Simulation summary

formula & symmetry & case & method & remark & result & measured \\
\hline
SnGeO$_{4}$ & Pmn2$_{1}$, #31 & (010) in-plane biaxial strain of +1% & DFT-PBE & - & cell length a 3.125 Å; b 9.229 Å; unit-cell edge length c 4.681 Å; volumetric mass density 6.282 g/cm^3; mean NN distance 1.966 Å; shortest Ge–neighbor distance in the first coordination shell 1.909 Å & - \\
AlBP2 & P3m1 & +1% biaxial strain in the (0001) plane & PET-OMat-S (machine-learned potential) & - & ΔE vs. the undeformed cell 2.118 meV atom⁻¹; avg. in-plane stress (+ = tension) 2.053 GPa & - \\
Zn$_{3}$HgTe$_{4}$ & P6$_{3}$mc, #186 & - & DFT-PBEsol & - & electron effective mass 0.06 m₀ & - \\
NaHgP & P6$_{3}$mc, #186 & - & DFT-PBE & doubtful: it includes the strain energy of another functional's geometry & E$_{form}$ -0.19 eV atom⁻¹ & - \\
K$_{3}$Na$_{3}$Cu$_{6}$As$_{4}$ & Cm, #8 & -2.25% (001) biaxial strain, out-of-plane dimension fixed & PET-OMat-S (machine-learned potential) & - & ΔE vs. the undeformed cell 4.340 meV atom⁻¹; avg. in-plane stress (+ = tension) -1.458 GPa & - \\
PtNi$_{3}$SiGe$_{3}$ & Pm, #6 & (001) in-plane biaxial strain of -1.6% & DFT-PBEsol & - & average volume per atom 13.4 Å^3/atom & - \\
MgZn$_{3}$S$_{3}$Se & R3m, #160 & - & DFT-PBEsol & - & average volume per atom 20.8 Å^3/atom & - \\
TlGaSTe & Pm, #6 & - & PET-OMat-S (machine-learned potential) & doubtful: it relaxed to a cell whose proportions differ from the given one's by over 8% & K$_{0}$ 14 GPa & - \\
beta-KBiS$_{2}$ & - & cell parameters taken from TlBiS$_{2}$ & SevenNet-l3i5 (machine-learned potential) & without LO-TO splitting & highest Γ-point phonon frequency 233 cm^-1 & - \\
Si$_{3}$GeSn$_{2}$ & Imm2, #44 & - & DFT-r2SCAN & - & average volume per atom 24.9 Å^3/atom & - \\
HfZrSnSiO$_{8}$ & Pmmm, #47 & - & DFT-PBEsol & - & average volume per atom 11.4 Å^3/atom & - \\
SiGe & Pmma & -2% biaxial strain in the (100) plane & DFT-PBEsol & - & maximum first-shell Ge–neighbour separation r$_{max}$ 2.421 Å; out-of-plane strain normal to (100) 1.082 % & - \\
TiAs & Fm-3m, #225 & cell parameters taken from ZrAs & DFT (LDA) & - & calculated band gap 0.00 eV & unstrained TiAs (P63/mmc): band gap 0 eV (metallic, no gap) \\
GeSiCSn & Pmn21 & - & DFT-PBEsol & - & electronic density of states near the Fermi level (within about 0.2 eV) 0.286 states/eV per atom & - \\
Ni$_{2}$S$_{3}$O$_{9}$ & P6$_{3}$/m, #176 & - & PBE+U & - & highest spin magnetic moment among all atomic sites 1.750 μB & - \\
In$_{2}$GaAlAs$_{4}$ & Pmm2, #25 & (100) in-plane biaxial strain of +1% & PET-OMat-S (machine-learned potential) & - & ΔE vs. the undeformed cell 1.863 meV atom⁻¹; avg. in-plane stress (+ = tension) 1.115 GPa & - \\
Mn2NiAuPb2 & R3m & - & PET-OMat-S (machine-learned potential) & - & E$_{form}$ 0.16 eV atom⁻¹ & - \\
SiO$_{2}$ & P1, #1 & (001) in-plane biaxial strain of -1.2% & PET-MAD-S 1.6 (machine-learned potential) & - & ΔE vs. the undeformed cell 1.388 meV atom⁻¹; avg. in-plane stress (+ = tension) -1.039 GPa & - \\
hexagonal VSi$_{2}$ & - & - & TPSS & - & electronic density of states near the Fermi level (within about 0.2 eV) 0.568 states/eV per atom; energy relative to the P6422 phase 0.00 meV atom⁻¹ & - \\
Hf$_{3}$NbC$_{4}$ & Pm-3m, #221 & under 4 GPa & DFT-PBEsol & - & average volume per atom 11.8 Å^3/atom & - \\
ZrZn3 & Pm-3m & on the lattice of ZrHg3 & DFT-PBEsol & - & stiffness matrix element C44 30.44 GPa; isotropic Poisson ratio (VRH) 0.159; polycrystalline longitudinal elastic wave velocity v$_{l}$ 3.002 km s⁻¹; shear sound speed (polycrystalline) 1.911 km s⁻¹; Debye temperature derived from elastic moduli 227.2 K & - \\
P & - & atomically thin sheet, biaxial in-plane strain ε = +1.6% & DFT-PBE & - & conduction band minimum below the vacuum level 4.01 eV & - \\
fcc Li & - & +3% (111) biaxial strain, out-of-plane dimension fixed & MEAM (force field) & - & ΔE vs. the undeformed cell 3.608 meV atom⁻¹; avg. in-plane stress (+ = tension) 0.849 GPa & - \\
BaSrLaRuO$_{6}$ & R3, #146 & (0001) in-plane biaxial strain of -3% & HSE06@PBE & - & highest spin magnetic moment among all atomic sites 2.002 μB & - \\